Computed values

## Br₄HgSr (No. 88)
r²SCAN+rVV10 results
volume per atom: 32 Å³ per atom

## C₂Co₃Sc (No. 191)
DFT (r2SCAN) results
E_form: -0.1 eV atom⁻¹

## FeNiO₆Sr₂ (No. 123)
DFT (r2SCAN) results
magnetic moment per atom: 0.4 Bohr magnetons per atom
measured: SrFe0.5Ni0.5O3 (alloy, Pm-3m): saturation moment per atom 0.36 μB (5 K, SQUID magnetometry)

## C₄TaW₃ (No. 187)
DFT (r2SCAN) results
volume per atom: 11 Å³ per atom

## Cu3MnSeS3 (R3m)
r²SCAN+rVV10 results
magnetic moment per atom: 0.0 Bohr magnetons per atom

## Ba3ThSe7 (Imm2)
r²SCAN+rVV10 results
G-modulus: 21 GPa
Young's modulus (Y): 55 GPa

## Cl₆Cs₂HgPt (No. 139)
DFT (r2SCAN) results
magnetic moment per atom: 0.0 Bohr magnetons per atom

## Br₅LaTl₂ (No. 63)
r²SCAN+rVV10 results
volume per atom: 34 Å³ per atom

## Li3Ni5O10 (C2/m)
r²SCAN+U results
volume per atom: 9 Å³ per atom

## CuHLa (No. 123)
DFT (r2SCAN) results
E_form: -0.3 eV atom⁻¹

## CuGdKO₃ (No. 12)
DFT (r2SCAN) results
computed minimum direct band gap: 1.21 eV

## Ca2MnGaO5 (Ima2)
r²SCAN+U results
volume per atom: 12 Å³ per atom

## HfK₄S₄ (No. 114)
r²SCAN+rVV10 results
ρ: 2.83 g/cm^3
E_coh per atom: 4.12 eV atom⁻¹

## Li5BrCl4 (R-3m)
DFT-PBE results
computed band gap: 5.0 eV

## AlF₆Rb₂Tl (No. 216)
hybrid DFT (HSE06) results
computed minimum direct band gap: 7.05 eV
ρ: 4.79 g/cm^3
formation energy ΔE_cp relative to the most competing phases: 15 meV atom⁻¹

## Ba2GaGeN (P21/m)
DFT-PBE results
volume per atom: 27 Å³ per atom
measured: volume 26.90 Å³/atom (diffraction)